Computed values

zinc-blende GaN (F-43m), +2.4% biaxial strain in the (001) plane, other dimensions held by DFT (LDA) => computed bandgap energy 1.41 eV [experimental value: unstrained GaN (zincblende, F-43m): band gap 3.3 eV (0 K)]
Li₂ZnTiH₈ (P1̄), pressure: 15 GPa by DFT-PBE => computed bandgap energy 0.00 eV
LaNi₂SnGe (I4mm) by DFT (r2SCAN) => computed bandgap energy 0.00 eV
Y2InGaO6 (P-6m2), +3% biaxial strain in the (0001) plane, other dimensions held by HSE06@PBE => computed bandgap energy 3.63 eV
iron thioindate (FeIn₂S₄) (Fd3̄m), moments aligned ferromagnetically by DFT (LDA) => computed bandgap energy 0.00 eV [experimental value: FeIn2S4 (alloy, Fd-3m): band gap 1.38 eV (300 K, optical transmission)]
HfZrTi2Ge4Si4 (C222) by DFT (r2SCAN) => computed bandgap energy 0.00 eV
corundum-type gallia by DFT-PBEsol => computed bandgap energy 2.30 eV [experimental value: band gap 5.1 eV (α, corundum)]
hexagonal boron nitride by r2SCAN+rVV10 => computed bandgap energy 4.09 eV [experimental value: band gap 5.9 eV (h-BN, approximate)]
niobium(IV) carbide (NbC) (F4̄3m), +1.5% strain applied along the [111] axis by DFT-PBEsol => computed bandgap energy 0.00 eV [experimental value: unstrained NbC (Fm-3m): band gap 0 eV (a metal, no gap)]
SrAl₂HfO₆ (Imm2), biaxial ε_∥ = +3%, (100) plane by HSE06@PBE => computed bandgap energy 6.01 eV
ordered In₀.₂Ga₀.₆Al₀.₂As (Imm2), lattice fixed to that of InGa₃AlSb₅ by DFT-PBE => computed bandgap energy 0.00 eV
MgIn₂GeO₆ (P6̄m2), pressure: 16 GPa by DFT-PBE => computed bandgap energy 0.17 eV